Calculated properties

In the lab, unstrained ScAl3C3 (P63/mmc) shows a volume of 11.68 Å³/atom (diffraction). Calculations on ScAl3C3 in P63/mmc (+0.75% biaxial strain in the (0001) plane) with PET-OMAD-S (machine-learned potential) yield an average volume per atom of 12 Å³/atom.
Calculations on a nanosheet of NbSnSe₂Te₂ with r2SCAN yield a density of states within about 0.2 eV of the Fermi energy of 0.413 states/eV per atom.
With PBEsol, we obtain for Ba2ZrTiO6 in P4/mmm (+2.4% shear strain between [100] and [001]) a calculated minimum direct band gap of 1.958 eV.
Measurements on KHg2 (Imma) find a = 5.16, b = 8.1, c = 8.77 Å (diffraction, on the paper's own axes). Measurements on unstrained KHg2 (α, KHg2 type, orthorhombic, Imma) find a density of 7.95 g/cm³. With PBE, we obtain for KHg2 in Imma (+1.2% uniaxial strain along [100]) a lattice parameter a of 5.435 Å, a b lattice parameter of 8.167 Å, a cell parameter along the c axis of 9.342 Å, a volumetric mass density of 7.053 g/cm^3, a nearest-neighbor distance averaged over all atoms of 3.324 Å and a minimum first-shell distance around Hg of 3.154 Å.